Computed values

Task: estimate the PBEsol result for Ca₂ZrTiO₆ (P4/mmm, tetragonal) (on the lattice of Sr2ZrTiO6).
Answer: theoretical bandgap 1.5 eV

Q: What does r²SCAN+SOC give for L12 LaPb₃ (Pm-3m, cubic) (+2% biaxial strain in the (001) plane, other dimensions held)?
A: The theoretical bandgap is 0.0 eV.
In the lab, unstrained LaPb3 (Pm-3m) shows a band gap of 0 eV (a metal, no gap).